Computed values

TiTaC (P3m1), (11-20) surface, 7.6 Å film by r2SCAN meta-GGA → mean nearest-neighbour (NN) spacing 2.079 Å, height difference between the highest and lowest nuclei in the film 6.020 Å, smallest interatomic separation 2.023 Å
CaPdIn5 (P4/mmm), neutral In-on-Ca antisite, 28-atom cell by HSE06 hybrid DFT → DOS near E$_F$ (about ±0.4 eV) 0.330 states/eV per atom
Li1 O2 Yb1, (001)-oriented slab, approx. thickness 7 Å, Er instead of the outermost Yb by r2SCAN meta-GGA (remark: doubtful: the cell isn't fully relaxed; 4f moments left out) → highest spin magnetic moment among all atomic sites 2.928 μ_B
Al5 Pt4 Rh1 (P4/m, No. 83), (101) slab, 11.3 Å thin film by r2SCAN+SOC → theoretical VBM–CBM gap 0.0 eV
ordered HgSe$_{0.5}$Te$_{0.5}$ (I-42d, No. 122), (110) slab, 4.5 Å thin film by DFT (PBEsol) → E$_{vac}$ − E$_{VBM}$ 5.2 eV
Au1 Pd4 Sn1 (C2/m, No. 12) by DFT (PBEsol) → elastic-constant Debye temperature T$_D$ 257.9 K
Au3 K1 Sn3 (Pmmn, No. 59) by optB86b-vdW → DOS near E$_F$ (about ±0.4 eV) 0.338 states/eV per atom
Cs2UBr6 (Fm-3m) by DFT (PBEsol) → unit cell dimension a 11.00 Å, crystallographic density D$_x$ 4.907 g/cm3, mean nearest-neighbour (NN) spacing 3.002 Å, smallest interatomic separation 2.749 Å [measured: a = 11.07 Å (X-ray powder diffraction)]
Co2 Cr1 Ti1 (P4/mmm, No. 123), neutral cobalt antisite on the titanium site, 32-atom supercell by r2SCAN meta-GGA (remark: doubtful) → mean outward NN displacement Δr around the defect -0.052 Å, largest displacement of a host atom 0.055 Å
CdGeBr4 (C2/m) by GLLB-SC → theoretical VBM–CBM gap 3.7 eV
Cl3 Rh1 Te6 (R-3c, No. 167), sulfur substitutional on chlorine, 1/12 substitution by r2SCAN+D3(BJ)-ATM (remark: doubtful) → cell spin magnetic moment 0.500 μ_B, highest spin magnetic moment among all atomic sites 0.080 μ_B
Cu4 Fe1 S4 (I-42m, No. 121) by DFT (PBEsol) → DOS near E$_F$ (about ±0.4 eV) 0.404 states/eV per atom, near-E$_F$ spin polarization 39.97 %, highest spin magnetic moment among all atomic sites 2.899 μ_B
Bi1 Ca1 Cl1 O2 (P2$_1$/m, No. 11), (010) slab, 8.2 Å thin film by DFT-LDA → E$_{vac}$ − E$_{VBM}$ 6.3 eV
ScIrAl2 (Cmcm), (001) surface, 7.0 Å film by DFT-LDA (remark: doubtful: it includes the strain energy of another functional's geometry) → surface energy 1.9 J/m2
Al1 Ge1 La1 O5 (C2/c, No. 15) by SevenNet-l3i5+D3(BJ) (machine-learned potential) → ΔH$_f$ -2.8 eV/atom
Ag1 Mo1 Pt2 (P4/mmm, No. 123), neutral vacant silver site, 32-atom supercell by HSE12s → DOS near E$_F$ (about ±0.4 eV) 0.516 states/eV per atom